Simulation summary

ordered Na0.5Li0.5O in P63/mmc, hexagonal by LDA -> elastic stiffness c13 35.16 GPa, elastic stiffness c33 158.4 GPa, elastic stiffness c44 37.46 GPa, Poisson's ratio (Voigt–Reuss–Hill average) 0.248, longitudinal acoustic velocity (polycrystalline average) 7.150 km s⁻¹, polycrystalline transverse sound velocity 4.141 km s⁻¹
ordered Ga0.75In0.25N in R3m, rhombohedral by CHGNet 0.3.0 (machine-learned potential) -> cell volume per atom 12.7 A^3/atom
BaPH in R3m by r2SCAN -> cell volume per atom 24.8 A^3/atom
SnGe3O6 in R3, at 1 GPa by rVV10 -> cell volume per atom 14.3 A^3/atom
cristobalite-type aluminium phosphate in I-4, tetragonal, +1.5% uniaxial strain parallel to [100] by HSE06 (remark: doubtful: two programs disagree under PBEsol) -> average nearest-neighbour interatomic distance 1.554 angstrom, shortest center-to-vertex distance in the P coordination polyhedron 1.518 angstrom, longest P bond length in the first coordination shell 1.519 angstrom
LuO2 in P-1 by r2SCAN+rVV10+SOC -> density of states N(E) averaged over approximately E_F ± 0.2 eV 0.562 states/eV per atom
Zn7SeTe6 in R3m by PET-OMAD-S (machine-learned potential) -> bulk modulus B 50 GPa
Pt2Au3 in R-3m, rhombohedral, (0001) biaxial strain, ε = +1% by EAM (force field) -> lowest q = 0 optical phonon frequency ν_opt (minus sign if imaginary) 29.05 1/cm
Sn5SSe2Te2 in R3m, rhombohedral by LDA -> cell volume per atom 26.9 A^3/atom
Cd2Zn3S2Se3 in R3m, -1% biaxial strain in the (11-20) plane by AM05 -> calculated minimum direct energy gap 0.741 eV
Zn5Cu4 in I4/mmm, tetragonal, at 12 gigapascals by PBEsol (remark: without LO-TO splitting) -> maximum zone-center phonon frequency (no LO-TO splitting) 239 1/cm
MoTa2VC3 in R3m by BEEF-vdW -> formation enthalpy -0.43 eV per atom
CdHgZn2Te4 in Cm, monoclinic, -1% uniaxial strain parallel to [100] by LDA -> energy relative to the unstrained structure 0.643 meV atom⁻¹, uniaxial stress σ (positive in tension) -0.669 GPa
Ruddlesden-Popper Sr2TiO4 in I4/mmm by PBEsol -> lowest q = 0 optical phonon frequency ν_opt (minus sign if imaginary) 112.8 1/cm, mean high-frequency relative permittivity 5.026, directionally averaged long-wavelength refractive index 2.242, double refraction (n_e − n_o) -0.066 [observed: electronic permittivity 4.5 (powder, infrared reflectivity fit)]
Li2CdSiSe2Te2 in Fmm2, orthorhombic by r2SCAN (remark: without LO-TO splitting) -> maximum zone-center phonon frequency (no LO-TO splitting) 405 1/cm
GeGa2O4 in Ama2, +2% biaxial strain in the (010) plane by r2SCAN -> energy relative to the unstrained structure 5.375 meV atom⁻¹, average in-plane stress (σ_xx + σ_yy)/2 (tensile > 0) 2.924 GPa
K2ZrBr5I in I4mm, tetragonal by PET-MAD-S 1.6 (machine-learned potential) (remark: without LO-TO splitting) -> maximum zone-center phonon frequency (no LO-TO splitting) 230 1/cm
LaPd2Al3 in P6/mmm, hexagonal by r2SCAN -> ρ(300 K) 15.6 μΩ·cm
ZrMn2 in I4/mmm, on the lattice of VMn2 by r2SCAN -> calculated E_gap 0.00 eV
tetragonal magnesium hydride, at 3 gigapascals by HSE06+BSE -> E_b (lowest direct exciton) 0.518 eV, energy of the first bright exciton 5.578 eV, refractive index n at 589 nm with electron-hole interaction 2.207 [observed: MgH2 (P42/mnm) at ambient pressure: refractive index 1.96 (at 589 nm, greatest principal value)]
Sc4Au3Tl in R-3m, rhombohedral, at 3 gigapascals by MACE-MPA-0 (machine-learned potential) (remark: without LO-TO splitting) -> maximum zone-center phonon frequency (no LO-TO splitting) 188 1/cm
Nb6Mo in C2/m, monoclinic by HSE06 -> density of states N(E) averaged over approximately E_F ± 0.2 eV 1.001 states/eV per atom
MgAg2SiSe4 in I-42m, tetragonal by BEEF-vdW -> cell volume per atom 26.5 A^3/atom
carbon in R-3m, rhombohedral by rVV10 -> calculated E_gap 0.00 eV [observed: C (phase not stated): band gap 5.4 eV]
zinc telluride in P6422, hexagonal, +2.25% [0001] uniaxial strain, lateral dimensions fixed by DD-RSH-CAM -> calculated E_gap 1.34 eV [observed: unstrained ZnTe (phase not stated): band gap 2.26 eV (300 K, direct; zincblende and wurtzite not distinguished)]
SnReS3Se in P3m1, trigonal by r2SCAN -> density of states N(E) averaged over approximately E_F ± 0.2 eV 0.369 states/eV per atom
SrRuIrAs2 in I-4m2, on the lattice of BaRuIrAs2 by r2SCAN -> 300 K lattice-scattering resistivity in the basal plane 51.67 μΩ·cm, phonon resistivity ρ_ph parallel to c at T = 300 K 119.5 μΩ·cm, λ_e-ph 0.530, electron MFP at 300 K 3.772 nm
Sr6S5Se in C2/m, monoclinic, (001) biaxial strain, ε = +2.25% by r2SCAN -> cell volume per atom 28.9 A^3/atom
Hf2TiSiC4 in P3m1, trigonal by PBEsol -> lowest q = 0 optical phonon frequency ν_opt (minus sign if imaginary) 45.75 1/cm
ordered Hf0.75Zr0.25Se2 in P-3m1, trigonal by PBEsol (remark: doubtful: it includes the strain energy of another functional's geometry) -> formation enthalpy -1.33 eV per atom
Al3AsSb2 in P3m1, trigonal by HSE06 -> calculated minimum direct energy gap 1.099 eV, direction-averaged hole mass m_h (harmonic mean) 0.215 mₑ
TaV2SiC4 in P3m1, +1% biaxial strain in the (10-10) plane by PET-OMat-S (machine-learned potential) (remark: without LO-TO splitting) -> maximum zone-center phonon frequency (no LO-TO splitting) 716 1/cm